First-principles data

orthorhombic NaAgH$_2$O$_2$ (P2$_1$2$_1$2, #18), +2% uniaxial strain along [100] | PBE | conduction-band effective mass 1.63 m₀
tetragonal NiAg$_3$ (P4/mmm, #123) | PBEsol | D$_{calc}$ 10.58 g cm⁻³ | mean nearest-neighbour distance 2.677 Å | unit cell dimension a 2.818 Å | c 7.554 Å | average nearest-neighbor distance at the 14-coordinate Ni site 2.847 Å
monoclinic Y$_3$AlO$_6$ (Cm, #8) | PBEsol | calculated E$_g$ (direct) 3.946 eV
orthorhombic VW$_3$ (Cmmm, #65) | PET-OMAD-S (machine-learned potential) | lowest zone-centre optic mode frequency (negative when imaginary) 91.98 cm-1
CsPbI$_2$Br perovskite (P4/mmm, #123) | PET-MAD-S 1.6 (machine-learned potential) | E$_{form}$ -1.41 eV per atom
cubic Cs2RbAsBr6 (No. 225), under biaxial strain of +1.5% in the (001) plane, other dimensions fixed | r2SCAN | mean nearest-neighbour distance 3.016 Å | min. Br–1NN distance 2.643 Å | largest Br–ligand distance in the first coordination shell 2.663 Å
orthorhombic ScAl$_2$B$_3$N$_6$ (Amm2, #38) | LDA (remark: doubtful: it includes the strain energy of another functional's geometry) | E$_{form}$ -1.21 eV per atom
GeSi3 (P-4m2), +1.5% biaxial strain in the (100) plane | PBEsol (remark: without LO-TO splitting) | maximum zone-center phonon frequency (no LO-TO splitting) 478 cm-1 [experimental value: Si0.75Ge0.25 (diamond-type random alloy, Fd-3m): highest zone-centre phonon = 502 cm⁻¹ (film, 300 K, Raman scattering)]
Ti$_2$AlC MAX phase (P6$_3$/mmc, #194), at 3 GPa | PBE | unit cell dimension a 3.047 Å | c 13.64 Å | D$_{calc}$ 4.081 g cm⁻³ | mean nearest-neighbour distance 2.291 Å | average nearest-neighbor distance at the 3-coordinate Ti site 2.100 Å [experimental value: Ti2AlC (211 MAX phase, P63/mmc) at ambient pressure: density = 4.1 g/cm³; Ti2AlC (Cr2AlC type, P63/mmc) at ambient pressure: a = 3.04 Å]
hexagonal PbSnSSe (P$\bar{6}$m2, #187), at 0.5 GPa | MS2 | calculated E$_g$ (direct) 0.944 eV
tetragonal lutetium niobate (LuNbO$_4$) (P$\bar{4}$m2, #115) | AM05 | cell volume per atom 11.1 Å³ per atom
monoclinic Ge$_2$Sb$_2$Se$_5$ (Cm, #8), +1.6% biaxial strain in the (010) plane, other dimensions held | LAK | calculated E$_g$ (direct) 0.361 eV
tetragonal ordered Ge$_{0.1}$Si$_{0.9}$ (I$\bar{4}$, #82) | GLLB-SC | calculated E$_g$ (direct) 1.704 eV
hexagonal NbMnFe$_4$ (P$\bar{6}$m2, #187), +3% biaxial strain in the (0001) plane | PBE | unit cell dimension a 4.898 Å | c 7.664 Å | D$_{calc}$ 7.743 g cm⁻³ | mean nearest-neighbour distance 2.513 Å | min. Mn–1NN distance 2.773 Å | largest Mn–ligand distance in the first coordination shell 2.971 Å
L12 Pd3Fe (Pm-3m) | LAK | cell volume per atom 15.5 Å³ per atom
In2AlSbAs2 (Imm2) | WC | cell volume per atom 28.8 Å³ per atom
cubic ZnAg$_6$Cl$_8$ (Fm$\bar{3}$m, #225) | PET-OMat-S (machine-learned potential) | E$_{form}$ -0.71 eV per atom
GaSe, sheet, +0.8% biaxial strain in its plane | HSE06@PBE | ionisation energy 6.28 eV
monoclinic HfZr$_2$N$_3$ (C2/m, #12) | PBE | average DOS within approximately ±0.4 eV of the Fermi level 0.321 states/eV per atom | ΔE vs. P2/m order -2.243 meV/atom
NiN (F-43m) | PBE | cell volume per atom 10.1 Å³ per atom
Na3AgH4O4 (Cm), -2.25% uniaxial strain along [010] | RPBE | calculated E$_{gap}$ 1.31 eV
tetragonal Sr$_2$HfPbO$_6$ (P4/mmm, #123) | WC | conduction-band effective mass 0.20 m₀
hexagonal NiAuIn (P6$_3$/mmc, #194) | PET-OMat-S (machine-learned potential) | cell volume per atom 17.1 Å³ per atom
corundum-type titanium(III) oxide (R$\bar{3}$c, #167), +1.5% uniaxial strain along [0001], other dimensions held | LDA (remark: doubtful) | average DOS within approximately ±0.2 eV of the Fermi level 0.448 states/eV per atom
tetragonal Fe$_6$Ga$_2$C (P4/mmm, #123), -3.6% biaxial strain in the (100) plane | LDA | magnetic moment per atom 1.07 μB/atom
monoclinic AuAlCl$_4$ (C2/m, #12) | PBE+D3(BJ) | unit cell dimension a 11.61 Å | lattice parameter b 3.455 Å | c 7.053 Å | D$_{calc}$ 4.395 g cm⁻³ | mean nearest-neighbour distance 2.397 Å | angle between the a and c axes of the conventional cell 102.3 degrees
NbZrTiN3 (P3m1) | PET-OMat-S (machine-learned potential) | Hill-averaged shear modulus G$_H$ 124.0 GPa | Hill-averaged Young's modulus 321.8 GPa | C$_{11}$ 410.7 GPa | C$_{12}$ 160.3 GPa | C$_{13}$ 214.1 GPa | C$_{33}$ 387.2 GPa
ordered PbS$_{0.5}$Se$_{0.5}$, sheet | RPBE | E$_{form}$ -0.53 eV per atom
rhombohedral PbGeAs$_2$ (R3m, #160) | LDA | lowest zone-centre optic mode frequency (negative when imaginary) 37.85 cm-1
orthorhombic Ba$_3$ZrTi$_2$O$_9$ (Amm2, #38), -2% uniaxial strain along [100] | PBE (remark: doubtful) | directional harmonic mean hole mass ⟨1/m$_h$*⟩⁻¹ 1.417 m₀
Na5LiSe6 (P-62m), at 3 GPa | SCAN (remark: doubtful: the k-mesh, or the interpolation on it, may be too coarse) | average DOS within approximately ±0.4 eV of the Fermi level 0.220 states/eV per atom
monoclinic ordered Si$_{0.5}$Ge$_{0.125}$Sn$_{0.375}$ (P2, #3) | GFN1-xTB (tight binding) | lowest zone-centre optic mode frequency (negative when imaginary) 29.39 cm-1